Computed values

Fe1 K1 O3 in Pm-3m; PET-OMat-S (machine-learned potential); aggregate compressional wave velocity V_P 6.568 km/s; S-wave velocity of the polycrystalline material 3.897 km/s; Θ_D (elastic) 558.6 K
NbPt3 in Pm-3m, on the lattice of NbIr3; PET-OMat-S (machine-learned potential); aggregate compressional wave velocity V_P 4.814 km/s; S-wave velocity of the polycrystalline material 2.260 km/s; Θ_D (elastic) 306.0 K
Co7 Mn1 in Fm-3m; MEAM (force field); aggregate compressional wave velocity V_P 5.862 km/s; S-wave velocity of the polycrystalline material 3.032 km/s; Θ_D (elastic) 452.8 K
In1 Mg1 Rh1 Zr1 in F-43m; SevenNet-0 (machine-learned potential); aggregate compressional wave velocity V_P 4.393 km/s; S-wave velocity of the polycrystalline material 1.402 km/s; Θ_D (elastic) 179.5 K
O4 Ti1 V1 in Pmn21; PBEsol; aggregate compressional wave velocity V_P 6.337 km/s; S-wave velocity of the polycrystalline material 3.728 km/s; Θ_D (elastic) 555.4 K
Co4 Mo1 Pt1 in F-43m; EAM (force field); aggregate compressional wave velocity V_P 5.121 km/s; S-wave velocity of the polycrystalline material 2.524 km/s; Θ_D (elastic) 362.7 K
Tl6 Zr1 in Fm-3m, constrained to the ZrIn6 lattice; PET-MAD-S 1.6 (machine-learned potential); aggregate compressional wave velocity V_P 2.902 km/s; S-wave velocity of the polycrystalline material 1.458 km/s; Θ_D (elastic) 166.1 K
neptunium antimonide in P4/mmm; PBEsol; aggregate compressional wave velocity V_P 3.251 km/s; S-wave velocity of the polycrystalline material 1.697 km/s; Θ_D (elastic) 195.6 K
copper; GFN1-xTB (tight binding); aggregate compressional wave velocity V_P 3.576 km/s; S-wave velocity of the polycrystalline material 1.552 km/s; Θ_D (elastic) 216.8 K [expt.: longitudinal speed of sound 4760 m/s (298 K, annealed), transverse speed of sound 2.27 km/s (298 K), Debye temperature 310 K (fcc, 298 K)]
A15 Mo3Ge in Pm-3n; PBEsol; aggregate compressional wave velocity V_P 6.518 km/s; S-wave velocity of the polycrystalline material 3.574 km/s; Θ_D (elastic) 483.6 K [expt.: Debye temperature 510 K (polycrystal, calorimetric, low-temperature specific heat)]
Al1 Ni1 Sn1 in F-43m, constrained to the NiAlGe lattice; MACE-MPA-0 (machine-learned potential); aggregate compressional wave velocity V_P 6.253 km/s; S-wave velocity of the polycrystalline material 2.928 km/s; Θ_D (elastic) 396.6 K
sodium hydride in Fm-3m; PET-OMat-S (machine-learned potential); aggregate compressional wave velocity V_P 5.961 km/s; S-wave velocity of the polycrystalline material 3.521 km/s; Θ_D (elastic) 480.8 K
Fe1 Mn1 Zn4 in Immm; r2SCAN; aggregate compressional wave velocity V_P 5.023 km/s; S-wave velocity of the polycrystalline material 2.849 km/s; Θ_D (elastic) 394.9 K
MnPtNi2 in P4/mmm; r2SCAN; aggregate compressional wave velocity V_P 5.170 km/s; S-wave velocity of the polycrystalline material 2.835 km/s; Θ_D (elastic) 405.0 K
Ge1 Mg2 S4 in Fd-3m; SevenNet-0 (machine-learned potential); aggregate compressional wave velocity V_P 6.011 km/s; S-wave velocity of the polycrystalline material 3.099 km/s; Θ_D (elastic) 380.5 K
Co1 H6 Rb3 in Fm-3m; PET-OMat-S (machine-learned potential); aggregate compressional wave velocity V_P 3.432 km/s; S-wave velocity of the polycrystalline material 1.992 km/s; Θ_D (elastic) 262.4 K